Simulation summary

Compound  Symmetry  System  Functional  Remark  Result  measured
Fe<sub>2</sub>As  P4/nmm  -  BLYP  -  spin moment at the Fe site 2.64 μ_B  ordered moment 1.28 μB (Cu2Sb type, for Fe, site M(I))
TbB4  P4/mbm  -  HSE06+D3  -  E<sub>f</sub> -0.71 eV/atom  -
AlB2-type MnB<sub>2</sub>  -  -  rev-vdW-DF2  -  longitudinal elastic wave velocity 9.10 km/s; transverse speed of sound 5.47 km/s; Debye temperature (Θ<sub>D</sub>) 905 K  Debye temperature 630 K (calorimetric, low temperature, acoustic modes only convention, low-temperature heat capacity)
Cs2AgF4  Cmce  -  PBE0  -  E<sub>f</sub> -2.17 eV/atom  -
CaTe<sub>2</sub>O<sub>5</sub>  P2<sub>1</sub>/c  -  B3LYP  -  static dielectric constant 11.7  CaTe2O5 (phase not stated): static permittivity 19.3 (ceramic, at 10 GHz)
mixed-valence perovskite CsAuCl<sub>3</sub>  -  -  AM05  -  atomic volume 31.5 Å^3/atom  volume 30.49 Å³/atom (diffraction)
Ni<sub>3</sub>Si  Pm-3m  -  r2SCAN0  -  elastic modulus C<sub>33</sub> 376 GPa; elastic modulus C<sub>44</sub> 177 GPa; elastic modulus C<sub>66</sub> 177 GPa  -
Cr  Im-3m  -  revPBE+D3  -  a-axis lattice constant 2.823 Å  a = 2.88 Å (bcc, 298 K)
FeGa3  P42/mnm  -  LAK  -  a-axis lattice constant 6.267 Å; lattice parameter c 6.585 Å  a = 6.263, c = 6.556 Å (tP16)
Ba2SmInSe5  Cmc21  on the r2SCAN+rVV10 structure  LC-ωPBE  4f levels left out  computed smallest valence-to-conduction band separation at the same k-point 6.54 eV  -
Cs<sub>2</sub>PdSe<sub>8</sub>  I4<sub>1</sub>/acd  -  r2SCAN0  -  a-axis lattice constant 15.159 Å; lattice parameter c 13.141 Å  -
α-BaZn<sub>2</sub>As<sub>2</sub>  Pnma  -  B3LYP  -  E<sub>f</sub> -0.81 eV/atom  -
YbAgGe  P-62m  -  PBE+D3  -  total magnetic moment per atom 0.00 μB per atom  -
L12 FePd<sub>3</sub>  Pm-3m  -  vdW-DF-cx  -  atomic volume 14.1 Å^3/atom  -
1T-VSe2  P-3m1  -  PBE0  -  polycrystalline shear modulus G 12.7 GPa; E<sub>iso</sub> 29.9 GPa; polycrystalline Poisson's ratio ν 0.175; elastic modulus C<sub>11</sub> 105 GPa; elastic modulus C<sub>12</sub> 18.0 GPa; elastic modulus C<sub>13</sub> 1.0 GPa  -
KGaSnSe4  I222  -  B3LYP  -  computed band gap 3.10 eV  KGaSnSe4 (γ, cubic, Pa-3): band gap 2.1 eV
Heusler Ni<sub>2</sub>NbGa  -  -  PBE  -  E<sub>f</sub> -0.35 eV/atom  -
body-centered cubic Rb  -  -  vdW-DF2  -  atomic volume 85.1 Å^3/atom  volume 88.56 Å³/atom (90 K, diffraction)
Ag<sub>2</sub>PdO<sub>2</sub>  Immm  -  BLYP  -  a-axis lattice constant 3.120 Å; lattice constant b 4.559 Å; lattice parameter c 10.900 Å  a = 3.008, b = 4.555, c = 9.898 Å (diffraction, on the paper's own axes)
Tl<sub>4</sub>Ta<sub>2</sub>S<sub>11</sub>  P-1  -  BEEF-vdW  -  computed band gap 1.63 eV  -
Ni4B3  Pnma  on the r2SCAN structure  RPA  -  E<sub>f</sub> -0.19 eV/atom  formation enthalpy -179.1 kJ/mol (orthorhombic, 298 K)
IrSe<sub>2</sub>  Pnma  -  r2SCAN0  -  atomic volume 19.3 Å^3/atom  volume 19.35 Å³/atom (diffraction)
chalcopyrite AgInS<sub>2</sub>  I-42d  -  PBE  -  E<sub>f</sub> -0.44 eV/atom  -
rutile TiO2  P42/mnm  -  AM05  -  a-axis lattice constant 4.598 Å; lattice parameter c 2.937 Å  a = 4.593, c = 2.961 Å (rutile)